- Fe(OH)Cl2·H2O (P-1, No. 2): r2SCAN+rVV10 computed minimum direct band gap 1.72 eV
- MgZnO2 (Pna2_1, No. 33): PBE computed minimum direct band gap 2.09 eV [lab value: MgZnO2 (alloy, P63mc): band gap 4.5 eV (film)]
- AgAlCl5 (C2/m, No. 12): r2SCAN+rVV10 computed minimum direct band gap 0.68 eV
- CoO(OH) (R3m): HSE06 computed minimum direct band gap 4.24 eV
- LiAuGeO4 (C2/c): HSE06 computed minimum direct band gap 2.91 eV
- Tl2BaCu2Se5 (P2221): HSEsol computed minimum direct band gap 0.44 eV, D_calc 6.89 g/cc, ΔE vs. competing phases 35 meV per atom
- KCa2Mg2As3 (R-3m): r2SCAN+rVV10 computed minimum direct band gap 1.59 eV
- K2Mg2(CO3)3 (P63/mmc): r2SCAN+rVV10 computed minimum direct band gap 4.48 eV
- TlCuS (P4/nmm): r2SCAN+rVV10 computed minimum direct band gap 0.94 eV
- TlIrS2 (P6_3/mmc, No. 194): HSE06 computed minimum direct band gap 1.47 eV
- GdCmO3 (P-3m1, No. 164): HSE06 computed minimum direct band gap 4.71 eV
- Sr2(SeO3)(SeO4) (P2_1, No. 4): r2SCAN computed minimum direct band gap 4.22 eV
- TaIrGe (F-43m, No. 216): PBE computed minimum direct band gap 1.64 eV
- InVCl2F2 (P4/mmm): r2SCAN+U computed minimum direct band gap 1.02 eV
- Ag3AsS4 (silver tetrathioarsenate) (Pmn2_1, No. 31): r2SCAN+rVV10 computed minimum direct band gap 1.02 eV
- SrMgC4 (P42/nnm): HSE06 computed minimum direct band gap 4.55 eV
- tetragonal barium carbodiimide: HSE06 computed minimum direct band gap 4.03 eV
- K3BF6 (Fm-3m, No. 225): HSE06 computed minimum direct band gap 8.97 eV
- 4H-BaSrMn2O6: r2SCAN+U computed minimum direct band gap 2.28 eV
- NaAgO2 (C2/c, No. 15): HSE06 computed minimum direct band gap 2.23 eV
- Y2ThO4F2 (P-3m1, No. 164): HSE06 computed minimum direct band gap 6.48 eV
- NaBaScBr6 (P-31c): PBE computed minimum direct band gap 3.27 eV
- NaAsTe2 (R-3m, No. 166): HSE06 computed minimum direct band gap 1.53 eV
- WMoF6 (P2_1/c, No. 14): r2SCAN+U computed minimum direct band gap 3.59 eV
- RbCuBr2 (I4/mcm): HSE06 computed minimum direct band gap 4.27 eV
- Li2SrTiSe4 (Fddd, No. 70): PBE computed minimum direct band gap 1.44 eV
- Ga2ReO6 (P4_2/mnm, No. 136): r2SCAN computed minimum direct band gap 1.00 eV
- CsInSn2Te6 (P1, No. 1): HSE06 computed minimum direct band gap 1.77 eV
- K2NiF4-type K2FeF4: HSE06 computed minimum direct band gap 3.58 eV
- B5PS4 (P3m1, No. 156): HSE06 computed minimum direct band gap 3.54 eV, D_calc 2.37 g/cc, ΔE vs. competing phases 43 meV per atom
- AgYS2 (I4_1md, No. 109): HSE06 computed minimum direct band gap 3.15 eV
- Ba2Fe5O8(BO3) (P3, No. 143): HSE06 computed minimum direct band gap 3.51 eV, D_calc 4.93 g/cc